Q: What does DFT (PBE) give for Sb substituting for Ge (site 4 of 4) in W5Ge4Si6 (space group P1) (1 in 8) (remark: doubtful: it includes the strain energy of another functional's geometry)?
A: The energy of substitution is 1.71 eV.

Q: What does DFT (PBEsol) give for the (100) face of Ru2Cu3Al5 (space group C2/m) (12.1 Å thick)?
A: The density of states N(E) averaged over approximately E_F ± 0.2 eV is 0.446 states/eV per atom.

Q: What does DFT-LDA give for a 2D sheet of lead bromide (space group P3m1) (2 monolayers)?
A: The E_vac − E_CBM is 4.74 eV.

Q: What does r2SCAN meta-GGA give for wulfenite (PbMoO4) (space group I41/a) (remark: doubtful: it includes the strain energy of another functional's geometry)?
A: The ΔH_f is -2.02 eV per atom.
In the lab, it shows a formation enthalpy of -1051.9 kJ/mol (wulfenite, 298.15 K).

Task: estimate the r2SCAN meta-GGA result for the (010) face of InGa2P2As (space group Cm) (8.0 Å thick).
Answer: surface formation energy 0.74 J m-2

Q: What does DFT-LDA give for the (110) face of HfTiN2 (space group P4/mmm) (4.4 Å thick) (remark: doubtful: it includes the strain energy of another functional's geometry)?
A: The surface formation energy is 1.81 J m-2.

Task: estimate the DFT (PBEsol) result for MgHgZnTe3 (space group P3m1) (remark: without LO-TO splitting).
Answer: ω_max(Γ) 259 cm⁻¹

Q: What does rev-vdW-DF2 give for the (100) face of SnPb2CGe2 (space group I-4m2) (4.2 Å thick) (remark: doubtful: it includes the strain energy of another functional's geometry)?
A: The surface formation energy is 0.56 J m-2.

Q: What does HSEsol give for Cu4BrCl3 (space group P-43m)?
A: The calculated VBM–CBM gap is 2.27 eV.

Q: What does MACE-MPA-0 (machine-learned potential) give for a neutral missing Ge atom in GeSi2N4 (space group Cc) (28-atom supercell, elemental reference states)?
A: The defect formation enthalpy ΔH_f is 8.39 eV.

Q: What does DFT-LDA give for cubic SrF2 (space group Fm-3m)?
A: The volume is 15.2 Å^3/atom.
As measured, it has a volume of 15.54 Å³/atom (diffraction).

Task: estimate the mBJ result for MgCd3O4 (space group Pm).
Answer: m_h* (harmonic average over directions) 1.085 m0

Q: What does vdW-DF-cx give for the (110) face of Na2HgO2 (space group I4/mmm) (9.8 Å thick) (remark: doubtful: it includes the strain energy of another functional's geometry)?
A: The surface formation energy is 0.49 J m-2.

Q: What does HSE03 give for a Ti substitutional on Al (site 2 of 2) in Al2Ga3As5 (space group Cm) (1-in-6 replacement)?
A: The calculated E_LUMO − E_HOMO is 1.031 eV, the net magnetic moment of the simulation cell (spin only) is 1 μB and the largest on-site spin moment is 0.876 μB.

Q: What does PBE0 give for the (11-20) surface of 4H-ZnS (space group P63mc) (3.8 Å film)?
A: The E_vac − E_VBM is 7.26 eV.
Experiment gives ZnS (phase not stated) an ionisation energy of 7.5 eV (photothreshold).

Q: What does r2SCAN+D3(BJ)-ATM give for a neutral Al vacancy (site 1 of 3) in Al3GaO6 (space group Cm) (30-atom cell)?
A: The net magnetic moment of the simulation cell (spin only) is 3 μB and the largest on-site spin moment is 0.592 μB.

Q: What does PET-OMat-S+D3(BJ) (machine-learned potential) give for Te substituting for Br in CdI2-type MgBr2 (space group P-3m1) (under -0.5% of biaxial strain in the (0001) plane, 1 in 18)?
A: The energy of substitution is 3.18 eV.

Q: What does DFT (PBE) give for the (11-20) face of MnFeTe2 (space group P-3m1) (6.2 Å thick)?
A: The density of states N(E) averaged over approximately E_F ± 0.2 eV is 1.113 states/eV per atom and the largest on-site spin moment is 3.638 μB.

Q: What does DFT (PBE) give for a C substitutional on N (site 2 of 4) in YAl3N4 (space group P3m1) (1-in-16 replacement)?
A: The lattice parameter a is 3.295 angstrom, the c-axis length is 10.64 angstrom, the ⟨d⟩ from the doped site to its 4 NNs is 2.005 angstrom and the change in average atomic volume is 1.147 %.

Q: What does GFN1-xTB (tight binding) give for a P substitutional on Si (next to 1 Ge and 3 Si) in SiGe (space group R3m) (biaxially strained by +0.5% in the (0001) plane ({111} in cubic notation), 25% replaced by phosphorus) (remark: doubtful: it relaxed to a cell whose proportions differ from the given one's by over 8%)?
A: The calculated E_LUMO − E_HOMO is 0.000 eV.

Q: What does DFT (PBE) give for a neutral missing N atom in Ga2NP (space group P3m1) (36-atom supercell, elemental reference states)?
A: The defect formation enthalpy ΔH_f is 1.47 eV.

Q: What does revPBE give for the (010) face of cesium lead bromide (space group Pnma) (4.5 Å thick)?
A: The E_vac − E_VBM is 5.83 eV.
In the lab, CsPbBr3 (Pnma) shows an ionisation energy of 5.8 eV (film).

Q: What does DFT-LDA give for a Sb substitutional on W in WMoS2Se2 (space group P-6m2) (1-in-4 replacement) (remark: doubtful: it includes the strain energy of another functional's geometry)?
A: The energy of substitution is 5.04 eV.

Q: What does LAK give for a 2D sheet of WMoO6 (space group Pmc21) (number of layers: 1) (remark: doubtful)?
A: The E_vac − E_CBM is 7.71 eV.

Task: estimate the optB88-vdW result for Pt2Ge3 (space group Pnma).
Answer: density of states N(E) averaged over approximately E_F ± 0.4 eV 0.257 states/eV per atom

Q: What does rev-vdW-DF2 give for a neutral C interstitial defect in nickel phosphorus trisulfide (space group C2/m) (30-atom supercell)?
A: The maximum atomic displacement in the host lattice is 1.515 angstrom.

Task: estimate the PBE+D3(BJ) result for Sb substituting for Mg in MgGeN2 (space group R-3m) (1 in 7).
Answer: calculated maximum bandgap in the neighbourhood of the Fermi energy 1.305 eV and calculated E_LUMO − E_HOMO 0.000 eV
As measured, MgGeN2 (Pna21) has a band gap of 4.28 eV (film, optical transmittance).

Task: estimate the PET-OMat-S (machine-learned potential) result for Fe2CoPd (space group P4/mmm).
Answer: Hill-averaged shear modulus G_H 58.62 GPa, E_VRH 157.7 GPa, single-crystal elastic constant C11 229.0 GPa, single-crystal elastic constant C12 110.8 GPa, single-crystal elastic constant C13 158.5 GPa and single-crystal elastic constant C33 232.1 GPa

Task: estimate the DFT-LDA result for Ag2As2S3TeSe2 (space group Cm) (remark: doubtful: the cell and its end members may not have kept one structure).
Answer: mixing enthalpy with respect to Cm Ag2As2S3Te3 and Cm Ag2As2S3Se3 -0.463 meV per atom

Task: estimate the BLYP result for the (001) face of W2Mo (space group I4/mmm) (14.2 Å thick) (remark: doubtful: it includes the strain energy of another functional's geometry).
Answer: surface formation energy 3.36 J m-2

Q: What does DFT (PBEsol) give for the (110) face of rocksalt sodium bromide (4.2 Å thick)?
A: The E_vac − E_CBM is 2.27 eV.
Experimentally, NaBr (Fm-3m) has an electron affinity of 0.4 eV (experimental parameter quoted from the review by Poole et al.).

Q: What does mBJ give for a Ta substitutional on Hf (site 2 of 2) in Hf2GeSiO8 (space group C2) (1-in-4 replacement)?
A: The calculated maximum bandgap in the neighbourhood of the Fermi energy is 3.766 eV and the calculated E_LUMO − E_HOMO is 2.021 eV.